Q: What does LDA give for FOP in P2₁ ([001] axis strained uniaxially by +1.2%)?
A: The volume is 14.4 Å³ per atom.

Task: estimate the optB88-vdW result for anti-NiAs-type NNb ([112̄0] axis strained uniaxially by +3%).
Answer: volume 11.0 Å³ per atom
Experimentally, unstrained NNb (P63/mmc) has a volume of 10.55 Å³/atom (diffraction).